formula	space group	case	measured	theory	remark	ω_max(Γ) [1/cm]
PdAg2O2	No. 71	ε_biax = +2% in the (010) plane	-	DFT-LDA	without LO-TO splitting	480
AlMnLa2O6	No. 148	-	-	DFT (PBEsol)	without LO-TO splitting	710
Tl2GeTe	No. 122	-	-	PET-OMat-S (machine-learned potential)	without LO-TO splitting	191
Al5CrTi6	No. 10	-	-	MACE-MPA-0 (machine-learned potential)	without LO-TO splitting	330
NiCrYBaO5	No. 99	-	-	PET-OMat-S (machine-learned potential)	without LO-TO splitting	629
PbU	No. 123	-	-	DFT (PBEsol)	without LO-TO splitting	126
Mo2Cr4NbTa	No. 115	-	-	PET-OMat-S (machine-learned potential)	without LO-TO splitting	275
AlGaScN3	No. 156	-	-	MACE-MPA-0+D3(BJ) (machine-learned potential)	without LO-TO splitting	689
C2H3AuClN	No. 11	-	-	SevenNet-l3i5+D3(BJ) (machine-learned potential)	without LO-TO splitting	3037
sellaite (MgF2)	-	ε_biax = -3% in the (001) plane	unstrained MgF2 (rutile, P42/mnm): highest zone-centre phonon = 511.2 cm⁻¹ (single crystal, 300 K, Raman spectroscopy)	PBEsol+D3	without LO-TO splitting	561
In3GaN3As	No. 156	-	-	PET-MAD-S 1.6 (machine-learned potential)	without LO-TO splitting	618
OsPbF6	No. 148	-	-	SevenNet-l3i5 (machine-learned potential)	without LO-TO splitting	619
CuCoIrTi	No. 216	-	-	DFT (PBEsol)	without LO-TO splitting	242
C6H6N2O2Te	No. 2	-	-	rVV10	without LO-TO splitting	3337
GaMoTi4	No. 124	-	-	MACE-MPA-0 (machine-learned potential)	without LO-TO splitting	215
AlRbSbH	No. 186	-	-	DFT (PBEsol)	without LO-TO splitting	1605